AuSbTeSe (No. 160)
functional: r²SCAN
volume: 25.2 Å³/atom

CoPd (No. 187), +1.2% uniaxial strain along [11-20]
functional: GGA-PBEsol
volume: 12.8 Å³/atom

AlB5N6 (No. 155)
functional: GFN1-xTB (tight binding)
volume: 10.2 Å³/atom

MgNb2O6 (P2/c)
functional: GGA-PBEsol
volume: 11.6 Å³/atom
observed: MgNb2O6 (Pbcn): volume = 11.31 Å³/atom (diffraction)

diamond cubic Si (Fd-3m), at 3 GPa
functional: CHGNet 0.3.0 (machine-learned potential)
volume: 19.9 Å³/atom
observed: Si (Fd-3m) at ambient pressure: volume = 20.02 Å³/atom (298 K, diffraction)

Sn4SiGe3 (No. 156), +1.5% biaxial strain in the (0001) plane
functional: LDA
volume: 27.5 Å³/atom

MgZnO2 (No. 160), +1.6% biaxial strain in the (0001) plane
functional: PET-MAD-S 1.6 (machine-learned potential)
volume: 12.1 Å³/atom

D022 TiAl3 (No. 139)
functional: GGA-PBE
volume: 15.9 Å³/atom

Ni3Cu3Sn2 (No. 6), -1.5% biaxial strain in the (001) plane
functional: GGA-PBE
volume: 13.5 Å³/atom

CsCl-type CsI (Pm-3m), at 1.5 GPa
functional: PET-OMat-S (machine-learned potential)
volume: 45.5 Å³/atom
observed: CsI (Pm-3m) at ambient pressure: volume = 47.62 Å³/atom (diffraction)

Pb2SSe (P4/mmm)
functional: MACE-MPA-0 (machine-learned potential)
volume: 28.8 Å³/atom

B2 CoAl (No. 221)
functional: r²SCAN
volume: 11.3 Å³/atom